Calculated properties

We ran r2SCAN meta-GGA on TiVSi<sub>4</sub> (titanium vanadium silicide) (F222) (under biaxial strain of +2% in the (100) plane) and found that its theoretical bandgap energy is 0.00 eV.
We ran GGA-PBE on Cs<sub>2</sub>MnS<sub>2</sub> (cesium manganese sulfide) (Ibam) (+2% strain along the [001] axis, no transverse cell relaxation) and found that its theoretical bandgap energy is 1.26 eV.
When ZnTe (P63mc) is measured, the band gap is 2.3 eV (nanostructure, micro-photoluminescence of single nanowires at room temperature). We ran WC on wurtzite zinc telluride (P6<sub>3</sub>mc) and found that its theoretical bandgap energy is 1.25 eV.
When a freestanding sheet of W<sub>2</sub>MoTe<sub>2</sub>SSe<sub>3</sub> (biaxially strained in plane by -1.5%) is calculated with HSE06@PBE, the theoretical bandgap energy is 1.91 eV.
We ran HSE06@PBE on Al<sub>4</sub>N<sub>3</sub>P (P-6m2) and found that its theoretical bandgap energy is 2.12 eV.
We ran BLYP on LaAgO<sub>2</sub> (lanthanum silver oxide) (P6<sub>3</sub>/mmc) (under 20 GPa pressure) and found that its theoretical bandgap energy is 3.20 eV.
When Hf<sub>4</sub>Se<sub>5</sub>Te<sub>3</sub> (Cm) (ordered, space group Cm, 33% unlike pairs) is calculated with PBE+D3(BJ), the theoretical bandgap energy is 0.00 eV.
We ran GGA-PBEsol on Cs<sub>2</sub>CuAsF<sub>6</sub> (P4/mmm) and found that its theoretical bandgap energy is 0.00 eV.
When Ga3AlN2As2 (Cm) (on the lattice of Ga3AlN2P2) is calculated with r2SCAN meta-GGA, the theoretical bandgap energy is 0.00 eV.
When VW2CN2 (P3m1) (at 2 GPa) is calculated with SCAN, the theoretical bandgap energy is 0.00 eV.
When CsRbMnHgF<sub>6</sub> (P4/nmm) is calculated with LDA+U, the theoretical bandgap energy is 1.16 eV.
We ran revTPSS on TiZrCN (P4/mmm) (+3% uniaxial strain along [100], other dimensions held) and found that its theoretical bandgap energy is 0.00 eV.
As measured, unstrained LiF (Fm-3m) has a band gap of 14.2 eV (single crystal, direct). When wurtzite lithium fluoride (P6<sub>3</sub>mc) (under biaxial strain of +2% in the (11-20) plane) is calculated with PBE0@PBE, the theoretical bandgap energy is 10.58 eV.
We ran r2SCAN meta-GGA on a freestanding sheet of SnHfSSe<sub>3</sub> (remark: doubtful: the gap is so narrow that the bands may be crossed or inverted) and found that its theoretical bandgap energy is 0.14 eV.
Measurements on Nb2O5 (phase not stated) find a band gap of 3.41 eV. When niobium pentoxide (Nb<sub>2</sub>O<sub>5</sub>) (I4/mmm) is calculated with HSE06@PBE, the theoretical bandgap energy is 2.90 eV.
When ZnSnPAs (I2<sub>1</sub>2<sub>1</sub>2<sub>1</sub>) is calculated with HSE06@PBE, the theoretical bandgap energy is 0.83 eV.
We ran GGA-PBE on LiBiS<sub>2</sub> (lithium bismuth sulfide) (R-3m) and found that its theoretical bandgap energy is 1.41 eV.
We ran GGA-PBEsol on Mn6IrPd (P-6m2) (+0.8% uniaxial strain along [0001]) and found that its theoretical bandgap energy is 0.00 eV.
Measurements on unstrained SrTiO3 (Pm-3m) find a band gap of 3.22 eV (ellipsometry). When cubic strontium titanate (uniaxially strained by +1.5% along [111]) is calculated with WC, the theoretical bandgap energy is 1.68 eV.
As measured, unstrained BN (hexagonal, P63/mmc) has a band gap of 5.9 eV (direct). We ran HSE06 hybrid DFT on w-boron nitride ((0001) plane strained biaxially by +2.4%, remaining dimensions unchanged) and found that its theoretical bandgap energy is 6.79 eV.
When intermetallic Fe<sub>4</sub>Co (R-3m) ((0001) plane strained biaxially by -3.6%, remaining dimensions unchanged) is calculated with rSCAN (remark: doubtful), the theoretical bandgap energy is 0.00 eV.
In the lab, SnO (P4/nmm) shows a band gap of 0.7 eV. When SnO (F-43m) is calculated with GGA-PBEsol, the theoretical bandgap energy is 0.00 eV.
We ran GGA-PBEsol on intermetallic PtNi<sub>2</sub>Al<sub>3</sub> (Fmm2) (uniaxially strained by +1.2% along [100]) and found that its theoretical bandgap energy is 0.00 eV.
When Si<sub>5</sub>Ge<sub>3</sub>Sn<sub>2</sub> (R3m) (under biaxial strain of -0.75% in the (0001) plane) is calculated with GGA-PBEsol, the theoretical bandgap energy is 0.00 eV.